Computed values

beta-TeO3, -3% biaxial strain parallel to (0001); WC; calculated electronic band gap 1.34 eV [observed: unstrained TeO3 (R-3c): optical gap = 3.1 eV (at an unstated temperature, by diffuse reflectance)]
BaSe3 [P-42_1m], +1.5% biaxial strain parallel to (001); PBEsol (remark: without LO-TO splitting); highest optical phonon frequency at Γ 239 cm^-1
MnFeAs [P-62m], +1.5% biaxial strain in (10-10), no Poisson relaxation; PBE; net spin moment 1.50 Bohr magnetons per atom
BaCo2CN [Fmmm], -3% biaxial strain parallel to (001); PBE; average DOS within approximately ±0.2 eV of the Fermi level 0.540 states/eV per atom; E_strained − E_unstrained 43.87 meV/atom; average of the two in-plane principal stresses (tension taken as positive) -14.25 GPa
Ga8Te3Se3S2 [P3m1]; vdW-DF-cx (remark: doubtful: the gap is so narrow that the bands may be inverted); me* 0.10 m_e
Sc2InN3 [Immm], at 6 GPa; PBE; static dielectric constant 41.9
ZrO2 [Pca2_1]; PBEsol; calculated min. direct gap 3.955 eV [observed: ZrO2 (monoclinic, P21/c): smallest direct gap = 5.3 eV (electron energy loss spectroscopy)]
InBiNF [P3m1]; PBE+D3(BJ); average DOS within approximately ±0.2 eV of the Fermi level 0.177 states/eV per atom; mean Fermi velocity ⟨vF⟩ 10.47 10⁵ m/s
CoC2N2S2, nanosheet, +6% in-plane uniaxial strain perpendicular to the shortest lattice vector, other dimensions fixed; PBE; lowest zone-centre optic mode frequency (negative when imaginary) 55.50 cm^-1
RhCu5Al2 [R-3m]; PET-OMAD-S (machine-learned potential); C44 33.57 GPa; Poisson's ratio (Hill) 0.401; isotropic aggregate VP 4.981 km s⁻¹; transverse sound velocity vt of the polycrystalline aggregate 2.025 km s⁻¹; Debye temperature from elastic constants 296.2 K
delta′-Ti2N [I41/amd], +2% biaxial strain in the (100) plane, other dimensions held; PBEsol; calculated electronic band gap 0.00 eV
LaTaO4 [P-4m2], at 2.5 GPa; PBEsol; atomic volume 12.1 Å³/atom [observed: LaTaO4 (Cmc21) at ambient pressure: volume = 13.70 Å³/atom (diffraction)]
ZrWMo2Se2Te6 [Pm]; r2SCAN+rVV10; average DOS within approximately ±0.4 eV of the Fermi level 0.352 states/eV per atom
In3GaP4 [P3m1], uniaxial strain ε = -1% along [1-100]; PBEsol; atomic volume 23.9 Å³/atom
cuprite Cu2O; rSCAN; atomic volume 12.8 Å³/atom [observed: volume = 12.97 Å³/atom (diffraction)]
MgHgZn2S4 [P3m1], P3m1 configuration, 30% heteroatomic pairs; r2SCAN; ΔHf -0.92 eV per atom